Calculated properties

Task: estimate the DFT-LDA result for Hf3N4 in C2/m (-0.75% biaxial strain in the (001) plane).
Answer: V/N 12.5 Å^3/atom
Measurements on unstrained Hf3N4 (I-43d) find a volume of 10.75 Å³/atom (diffraction).

Q: What does DFT (r2SCAN) give for As3Cs4PSi2 in Cm?
A: The V/N is 35.5 Å^3/atom.

Task: estimate the GFN1-xTB (tight binding) result for MoSSe in Cm (remark: doubtful: it relaxed to a cell whose proportions differ from the given one's by over 8%).
Answer: calculated band-gap energy 1.06 eV
In the lab, MoSSe (P3m1) shows an optical gap of 1.78 eV (film, 1 layer, 0 K, photoluminescence of the neutral exciton).

Task: estimate the HISS result for Cs2I4Se in I4/mmm.
Answer: elastic tensor component C33 12.49 GPa, elastic tensor component C44 4.61 GPa, ν (Hill average) 0.255, longitudinal acoustic velocity (polycrystalline average) 1.781 km/s, isotropic aggregate V_S 1.022 km/s and Θ_D (elastic) 90.13 K

Q: What does PET-OMAD-S (machine-learned potential) give for Al2Ga3N4Sb in R3m?
A: The formation enthalpy is -0.74 eV per atom.

Q: What does DFT (r2SCAN) give for Co2NiCu3Zn3Al3 in Cmm2?
A: The V/N is 12.2 Å^3/atom.

Q: What does PBEsol+DMFT give for O4PtRu in Cmmm (+2.4% biaxial strain parallel to (001))?
A: The calculated band-gap energy is 0.00 eV.

Task: estimate the DFT (r2SCAN) result for Ti2TaAlC2 in P3m1.
Answer: V/N 12.9 Å^3/atom

Task: estimate the DFT (r2SCAN) result for LaSiZn in P-6m2.
Answer: density of electronic states g(E) within roughly 0.2 eV on either side of the Fermi level 0.676 states/eV per atom and ⟨v_F⟩ 3.395 10⁵ m/s

Task: estimate the DFT (PBEsol) result for AlNiP in F-43m.
Answer: bulk elastic modulus 148 GPa

Task: estimate the DFT (r2SCAN) result for Ga2Zr in P6/mmm (remark: without LO-TO splitting).
Answer: highest Γ-point phonon frequency 302 cm⁻¹

Task: estimate the DFT-LDA result for BaCu2S4Si in I-42m.
Answer: lowest optical-branch frequency at the BZ center (negative for an imaginary mode) 58.07 cm⁻¹